{"compound": "monoclinic Hf4Si3Ge", "space_group": "Pm, no. 6", "method": "r2SCAN meta-GGA", "mean atomic volume [A^3/atom]": 17}
{"compound": "wurtzite gallium phosphide", "space_group": "P63mc, no. 186", "system": "-1.5% (10-10) biaxial strain", "method": "r2SCAN meta-GGA", "calculated smallest direct gap [eV]": 1.584, "lab value": "GaP (P63mc): band gap = 2.19 eV (nanostructure, film, 10 K, photoluminescence excitation)"}